First-principles data

Ba3Ir2Ga [P4/mmm] by DFT (r2SCAN) → volume 34.4 Å^3/atom
monoclinic Bi3InS6 [P2_1/m] by r2SCAN+rVV10 → volume 25.0 Å^3/atom
monoclinic Sr15Co8SnNb8O48 [C2] by r2SCAN+U → volume 11.8 Å^3/atom
tetragonal AgCuZnGeTe4 [I-4] by DFT (r2SCAN) → volume 28.8 Å^3/atom
Ti3NbC2 [R-3m] by DFT (r2SCAN) → volume 13.4 Å^3/atom
1T-tantalum(IV) selenide [P-3m1] by r2SCAN+D4 → volume 22.5 Å^3/atom; vs lab value: TaSe2 (P63/mmc): volume = 21.58 Å³/atom (diffraction)
tetragonal NiAu3 [P4/mmm] by DFT (r2SCAN) → volume 15.7 Å^3/atom
Na2Au3Bi5 [Cmc21] by r2SCAN+rVV10 → volume 26.2 Å^3/atom
tetragonal LaTa2Ge2 [I4/mmm] by DFT (r2SCAN) → volume 20.7 Å^3/atom
tetragonal CrMnPt6 [P4/mmm] by DFT (r2SCAN) → volume 14.9 Å^3/atom
monoclinic Ni5O6 [C2/m] by r2SCAN+U → volume 9.6 Å^3/atom
tetragonal Ca4Sb2S [I-42d] by hybrid DFT (HSE06) → volume 28.4 Å^3/atom
Sn3Sb4 [R-3m] by r2SCAN+rVV10 → volume 29.1 Å^3/atom
triclinic Hg7Cd8TaTe8Se8 [P1] by r2SCAN+rVV10 → volume 31.7 Å^3/atom
tetragonal HoZrPt6 [P4/mmm] by DFT (r2SCAN) → volume 16.6 Å^3/atom
Li4Pd3Ga [R-3m] by DFT (r2SCAN) → volume 13.5 Å^3/atom